DFT results

compound & symmetry & case & functional & remark & result & lab value \\
\hline
PbCdCu₂S₂Se₂ & No. 42 & - & SCAN & - & theoretical E_gap 0.00 eV & - \\
AlNbTiN & No. 187 & - & GGA-PBEsol & - & cell volume per atom 13.4 Å3/atom & - \\
BaPt3 & R-3m & -4.5% uniaxial strain along [11-20] & r2SCAN+SOC & - & N(E) within ~0.2 eV of E_F 0.499 states/eV per atom; Fermi-surface average of v_F 4.804 10⁵ m/s; E_strain 37.66 meV/atom; uniaxial stress (tension positive) -10.63 GPa & - \\
CuNa₂RbO₂ & No. 139 & - & WC & - & electron effective mass 0.66 mₑ & - \\
InAl₃Se₄ & No. 221 & - & PET-MAD-S 1.6 (machine-learned potential) & without LO-TO splitting & highest phonon wavenumber at q = 0 (without LO–TO splitting) 190 cm^-1 & - \\
SnPbZnMgSe₄ & No. 10 & - & GGA-PBEsol & - & cell volume per atom 23.3 Å3/atom & - \\
WZ gallium(III) arsenide & - & - & GGA-PBEsol & without LO-TO splitting & highest phonon wavenumber at q = 0 (without LO–TO splitting) 268 cm^-1 & GaAs (P63mc): highest zone-centre phonon = 267 cm⁻¹ (nanostructure, Raman scattering at room temperature) \\
ScZn₂NO₂ & No. 36 & in the unit cell of Zn₂GaNO₂ & HSE & - & theoretical lowest direct band-gap energy E_dir 3.955 eV & - \\
BaCaLi2P2 & P-3m1 & - & HISS & - & theoretical lowest direct band-gap energy E_dir 2.011 eV; hole effective mass m_h* harmonically averaged over directions 0.281 mₑ & - \\
SnInCd₂Sr & No. 42 & - & r²SCAN & - & theoretical E_gap 0.00 eV & - \\
Zn₂HgMgS₄ & No. 160 & - & PET-MAD-S 1.6+D3(BJ) (machine-learned potential) & without LO-TO splitting & highest phonon wavenumber at q = 0 (without LO–TO splitting) 390 cm^-1 & - \\
Ta₂O₅ (tantala) & No. 59 & uniaxial strain ε = +1% along [001] & GGA-PBEsol & - & orientation-averaged phonon thermal conductivity at room temperature 12.38 W/(m K); isotropic average of the lattice thermal conductivity tensor at room temperature in the absence of isotopic disorder 12.39 W/(m K) & Ta2O5 (phase not stated): thermal conductivity = 0.2 W/(m K) (thin film coating, photothermal displacement) \\
AlGa₂B₂N₅ & No. 44 & pressure: 2 GPa & HISS & - & theoretical E_gap 4.94 eV & - \\
V6Mo3MnCr2 & Cmmm & -1.2% uniaxial strain along [010] & r²SCAN & - & lowest zone-centre optic mode frequency (negative when imaginary) 156.0 cm^-1 & - \\
AlZn₂CuSe₄ & No. 121 & - & PET-OMat-S (machine-learned potential) & - & cell volume per atom 22.9 Å3/atom & - \\
K6AgAuO2 & P-6m2 & - & HSE & - & theoretical E_gap 1.77 eV & - \\
GePbCSn & No. 115 & - & r²SCAN & - & lowest zone-centre optic mode frequency (negative when imaginary) 36.16 cm^-1 & - \\
pseudobrookite-type magnesium dititanate & - & - & DFT-LDA & - & cell volume per atom 11.1 Å3/atom & volume = 11.37 Å³/atom (diffraction) \\
In₃Se₂S₂ & No. 12 & - & r²SCAN & - & formation energy -0.68 eV per atom & - \\
HfAu2 & P6/mmm & - & HISS & - & lowest zone-centre optic mode frequency (negative when imaginary) 51.77 cm^-1 & - \\
CuGaSeTe & I212121 & +2.4% biaxial strain in the (100) plane, other dimensions held & PBEsol+D3(BJ)+U & - & theoretical lowest direct band-gap energy E_dir 0.364 eV & CuGaSeTe (I-42d): band gap = 1.4 eV (film, optical transmittance and reflectance) \\
AuK₄HCl₂ & No. 10 & - & MACE-MPA-0 (machine-learned potential) & - & Hill-averaged shear modulus G_H 7.80 GPa; VRH Young's modulus 20.00 GPa; ν_VRH 0.282; polycrystalline P-wave velocity 3.047 km s⁻¹; transverse sound velocity v_t of the polycrystalline aggregate 1.678 km s⁻¹; Debye temperature from elastic constants 175.6 K & - \\
Ga₂In₂Cd₄SrBa & No. 38 & - & r2SCAN+rVV10+SOC & - & theoretical E_gap 0.00 eV & - \\
AlPt₂V & No. 225 & - & r²SCAN & - & refractive index at 589 nm 1.708; extinction coefficient k at 193 nm 2.090 & - \\